C4H20MnN4O18V6 (P-1): theory against experiment

Volume: calculated: r²SCAN+U+rVV10 9.63 Å³/atom | lab: 9.98 Å³/atom (293 K, diffraction)